Crystal & Space group & Case & Functional & Remark & Result & experiment \\
\hline
CsHgSbSe3 & Cmc21 & +2% biaxial strain in the (100) plane & PBE0@PBE & - & calculated band gap E_g 2.24 eV & unstrained CsHgSbSe3 (orthorhombic): band gap = 1.65 eV \\
hcp La & P63/mmc & - & AM05 & doubtful & mean density of states in a window of roughly ±0.2 eV centred on E_F 1.867 states/eV per atom & - \\
Hf2MoNbN4 & P-6m2 & - & DFT (LDA) & - & mean density of states in a window of roughly ±0.2 eV centred on E_F 0.424 states/eV per atom & - \\
SnAg2Cd & Fm-3m & at 12 GPa & DFT-PBE & - & lattice constant a 6.667 angstrom; density ρ 10.02 g/cm³; average nearest-neighbor distance ⟨d_NN⟩ 2.887 angstrom; average distance from the Cd site to its 8 nearest neighbors 2.887 angstrom & - \\
Mn4SeTe3 & P4mm & fixed Fe4SeTe3 cell & PBE+D3(BJ) & - & magnetic moment per atom 0.75 μ_B/atom & - \\
K3MgCo2F9 & P4/mmm & - & DFT-r2SCAN & - & magnetic moment per atom 0.00 μ_B/atom & - \\
TaSiC2 & P3m1 & - & PET-OMat-S (machine-learned potential) & - & bulk modulus 194 GPa & - \\
SnSi3C2Ge2 & Cmm2 & - & PW91 & - & mean density of states in a window of roughly ±0.2 eV centred on E_F 0.202 states/eV per atom & - \\
CuCd2GaSe4 & Cm & - & MACE-MPA-0 (machine-learned potential) & - & lowest zone-center optical phonon frequency (negative if imaginary) 35.69 cm⁻¹ & - \\
AuLi2AsTe4 & P-42m & - & DFT-PBEsol & without LO-TO splitting & highest Γ-point phonon frequency 362 cm⁻¹ & - \\
aluminium arsenide (AlAs) & F-43m & fixed AlP cell & DFT-PBEsol & - & calculated lowest direct bandgap 2.804 eV & unstrained AlAs (F-43m): smallest direct gap = 3.02 eV (298 K, at zone centre) \\
HfPtSi & F-43m & - & DFT-PBE & - & calculated lowest direct bandgap 2.188 eV & - \\
BaZnNF & P4/nmm & - & DFT-PBE & without LO-TO splitting & highest Γ-point phonon frequency 401 cm⁻¹ & - \\
TiReS3Se & P3m1 & - & r2SCAN+rVV10 & doubtful: it includes the strain energy of another functional's geometry & formation energy -0.84 eV per atom & - \\
Sr2RuBiO6 & Fm-3m & - & DFT-PBEsol & not the ground state & density ρ 6.631 g/cm³; average nearest-neighbor distance ⟨d_NN⟩ 2.170 angstrom; lattice constant a 8.350 angstrom; average distance from the Ru site to its 6 nearest neighbors 1.936 angstrom & - \\
AgCu2Sn & Pm & ε_[010] = -1.6%, uniaxial & PET-MAD-S 1.6 (machine-learned potential) & - & atomic volume 15.7 Å^3/atom & - \\
In3Ag5O4 & C2/m & - & DFT-PBEsol & - & atomic volume 18.4 Å^3/atom & - \\
CoCuAl5 & Cm & - & PET-OMat-S (machine-learned potential) & - & atomic volume 14.3 Å^3/atom & - \\
Ga3AlAs4 & Pmm2 & ε_biax = -1% in the (100) plane & HSE06@PBE & - & calculated lowest direct bandgap 1.637 eV & Ga0.75Al0.25As (alloy, F-43m): band gap = 1.81 eV (film, 300 K, direct, reflectivity) \\
wurtzite indium monoantimonide & P63mc & ε_[1-100] = -0.75%, uniaxial & DFT-r2SCAN & - & lowest zone-center optical phonon frequency (negative if imaginary) 31.69 cm⁻¹ & - \\
Pb2AsVO6 & Pmm2 & fixed Pb2AsTaO6 cell & DFT-PBE & - & mean density of states in a window of roughly ±0.2 eV centred on E_F 0.186 states/eV per atom; spin polarization around the Fermi energy 68.55 %; highest spin moment of any atom 0.188 Bohr magnetons & - \\
cristobalite-type germanium(IV) oxide & P41212 & - & DFT-PBE & - & density ρ 3.684 g/cm³; average nearest-neighbor distance ⟨d_NN⟩ 1.765 angstrom; lattice constant a 5.085 angstrom; lattice parameter c 7.295 angstrom; smallest separation between any germanium atom and another atom 1.765 angstrom & a = 4.99, c = 7.06 Å (α-cristobalite type); GeO2 (α): density = 6.239 g/cm³ \\
wurtzite AlP & P63mc & on the lattice of GaP & DFT-PBEsol & - & average nearest-neighbor distance ⟨d_NN⟩ 2.351 angstrom; average distance from the Al site to its 4 nearest neighbors 2.354 angstrom & - \\
Ge2SbAuTe5 & P3m1 & -1% biaxial strain in the (0001) plane & rev-vdW-DF2 & - & atomic volume 27.4 Å^3/atom & - \\
Cs2AuGaCl6 & Fm-3m & fixed Cs2AgGaCl6 cell & LDA (VWN) & - & calculated band gap E_g 0.00 eV & - \\
cubic antiperovskite Ca3NBi & - & - & PET-OMAD-S (machine-learned potential) & - & atomic volume 22.7 Å^3/atom & volume = 23.36 Å³/atom (diffraction) \\
NiO2 & P63/mmc & - & vdW-DF2 & - & energy difference ΔE with respect to the I4/m phase -32.64 meV/atom & - \\
SnSi3Ge4 & Amm2 & ε_biax = +2.4% in the (001) plane & DFT-r2SCAN & - & atomic volume 23.7 Å^3/atom & - \\
BaMn2Nb2O9 & Cmc21 & - & PBE+U & - & magnetic moment per atom 0.57 μ_B/atom & - \\
PtCo3Si4 & Amm2 & +3.38% shear strain between [100] and [001] & DFT-PBE & - & mean density of states in a window of roughly ±0.2 eV centred on E_F 0.571 states/eV per atom; spin polarization around the Fermi energy -30.60 %; highest spin moment of any atom 0.430 Bohr magnetons & - \\
ScBN2 & P3m1 & - & DFT-PBEsol & - & ε_s 35.9 & - \\
PtNiGeSi & Pmn21 & ε_[001] = +1.6%, uniaxial & DFT-PBEsol & - & lattice constant a 3.474 angstrom; lattice constant b 5.490 angstrom; lattice parameter c 5.942 angstrom; density ρ 10.39 g/cm³; average nearest-neighbor distance ⟨d_NN⟩ 2.404 angstrom; min. Ge–1NN distance 2.428 angstrom & - \\